Computed values

Crystal, Space group, Case, Functional, Remark, Mean atomic volume [Å3/atom], experiment
Fe2As2TeSe, "P-1, triclinic", -, DFT (r2SCAN), -, 16.9, -
Au2SnS2Se, Cmc21, -, PBEsol+U, -, 25.7, -
Ba2MnSe4, "Fmmm, orthorhombic", [100] axis strained uniaxially by -1%, DFT (PBEsol), not the ground state, 26.6, -
VIn3O6, "R3, rhombohedral", ferromagnetic (10-11) sheets with alternating magnetization, DFT (PBEsol), -, 12.0, -
Nb11W, "Immm, orthorhombic", pressure: 20 GPa, GFN1-xTB (tight binding), -, 16.6, -
1T-hafnium diselenide, "P-3m1, trigonal", [1-100] axis strained uniaxially by +4.5%, r²SCAN+D3(BJ), -, 25.8, -
Zr3SSe3Te2, "P3m1, trigonal", -2.4% (0001) biaxial strain, rev-vdW-DF2, -, 25.6, -
wurtzite zinc telluride, -, [11-20] axis strained uniaxially by +2%, Stillinger-Weber (force field), -, 28.6, unstrained ZnTe (P63mc): volume = 27.59 Å³/atom (diffraction)